{"compound": "Mg5ZnO6", "space_group": "Cmmm", "method": "DFT-PBEsol", "mean electron effective mass [m_e]": 0.32}
{"compound": "Ge3C", "space_group": "P-4m2", "method": "GFN1-xTB (tight binding)", "volume [Å³/atom]": 18.3}
{"compound": "SnO", "system": "two-dimensional structure", "method": "r2SCAN+D3(BJ)", "electron affinity [eV]": 2.84}
{"compound": "Mg4Hg2SeSTe4", "space_group": "C2", "method": "PET-OMat-S (machine-learned potential)", "formation energy [eV/atom]": -0.69}
{"compound": "Sb2S3", "space_group": "R-3m", "system": "-1.5% (0001) biaxial strain", "method": "PET-OMAD-S+D3(BJ) (machine-learned potential)", "volume [Å³/atom]": 22.0, "experimental value": "unstrained Sb2S3 (Pnma): volume 24.38 Å³/atom (293 K, diffraction)"}
{"compound": "InGa2Al2Sb5", "space_group": "R3m", "method": "DFT-PBEsol", "density [g/cm³]": 5.064, "mean distance to the nearest neighbour [Å]": 2.673, "lattice constant a [Å]": 4.396, "lattice constant c [Å]": 53.90, "mean distance from the Sb site to its 4 nearest neighbours [Å]": 2.694}
{"compound": "B2 CoAl", "method": "DFT-PBEsol", "density of states within about 0.2 eV of the Fermi level [states/eV per atom]": 0.406, "shear modulus (Hill average) [GPa]": 118.9, "Young's modulus (Hill average) [GPa]": 296.4, "elastic constant C11 [GPa]": 303.9, "elastic constant C12 [GPa]": 139.7, "elastic constant C44 [GPa]": 152.4, "experimental value": "Young's modulus 294 GPa (B2)"}
{"compound": "Ga2SeTe2", "system": "sheet, on the lattice of Sb2SeTe2", "method": "DFT (LDA)", "work function [eV]": 5.56}
{"compound": "PbAl2ZrO6", "space_group": "Imm2", "system": "-3% biaxial strain in the (010) plane", "method": "DFT-PBEsol", "volume [Å³/atom]": 10.2}
{"compound": "Ni2Al5", "space_group": "I4/mmm", "system": "-1.2% uniaxial strain along [110]", "method": "DFT-PBE", "density of states within about 0.2 eV of the Fermi level [states/eV per atom]": 0.341, "uniaxial stress, positive in tension [GPa]": -1.548}
{"compound": "SrRuO3", "space_group": "I4/mcm", "system": "+1.2% (001) biaxial strain", "method": "MACE-MPA-0 (machine-learned potential)", "volume [Å³/atom]": 12.7, "experimental value": "unstrained SrRuO3 (Pnma): volume 12.08 Å³/atom (diffraction)"}
{"compound": "HfGeO4", "space_group": "P-42_1m", "method": "DFT-PBEsol", "bulk modulus [GPa]": 223, "experimental value": "HfGeO4 (I41/a): bulk modulus 242 GPa"}